{"compound": "BIn3P4", "space_group": "P-4m2", "method": "PBEsol", "formation energy from the elements [eV/atom]": 0.02}
{"compound": "AgMg2Pt", "space_group": "Fm-3m", "method": "PET-OMAD-S (machine-learned potential)", "vL (polycrystal) [km s⁻¹]": 3.869, "vt (polycrystal) [km s⁻¹]": 1.845, "Debye temperature from elastic wave velocities [K]": 243.3}
{"compound": "Ru3Al5", "space_group": "P2/m", "method": "HSE06", "remark": "without LO-TO splitting", "maximum zone-center phonon frequency (no LO-TO splitting) [1/cm]": 406}
{"compound": "SrAgIn", "space_group": "C2/m", "method": "PET-OMat-S (machine-learned potential)", "shear modulus (VRH average) [GPa]": 13.82, "VRH Young's modulus [GPa]": 36.98, "isotropic Poisson ratio (VRH)": 0.338, "vL (polycrystal) [km s⁻¹]": 3.059, "vt (polycrystal) [km s⁻¹]": 1.513, "Debye temperature from elastic wave velocities [K]": 165.6}
{"compound": "GaNaSe2", "space_group": "I4/mcm", "method": "WC", "average volume per atom [Å³/atom]": 22.9}
{"compound": "rock-salt NY", "system": "-1.5% axial strain in the [001] direction", "experiment": "unstrained NY (Fm-3m): volume 14.65 Å³/atom (diffraction)", "method": "TM", "average volume per atom [Å³/atom]": 14.5}
{"compound": "Hf4ZrS9Te", "space_group": "P3m1", "method": "HSE06+D3(BJ)", "remark": "without LO-TO splitting", "maximum zone-center phonon frequency (no LO-TO splitting) [1/cm]": 367}
{"compound": "Al2AsIn2Sb3", "space_group": "Pmm2", "method": "r2SCAN", "lowest zone-center optical phonon frequency (negative if imaginary) [1/cm]": 43.65}
{"compound": "AlFe3V2", "space_group": "P4/mmm", "method": "r2SCAN", "remark": "without LO-TO splitting", "maximum zone-center phonon frequency (no LO-TO splitting) [1/cm]": 400}
{"compound": "AgBF4", "space_group": "Cmcm", "experiment": "AgBF4 (Pnma): volume 12.09 Å³/atom (diffraction)", "method": "r2SCAN", "average volume per atom [Å³/atom]": 13.4}
{"compound": "HfIn4Ta", "space_group": "P4/mmm", "system": "under biaxial strain of -1% in the (001) plane", "method": "r2SCAN", "lowest zone-center optical phonon frequency (negative if imaginary) [1/cm]": 63.40}
{"compound": "AgV", "space_group": "P4/nmm", "system": "using the TiAg cell parameters", "method": "vdW-DF", "electronic density of states near the Fermi level (within about 0.2 eV) [states/eV per atom]": 1.042, "spin polarisation near the Fermi level [%]": 51.45, "maximum atom-resolved spin moment [μ_B]": 0.972}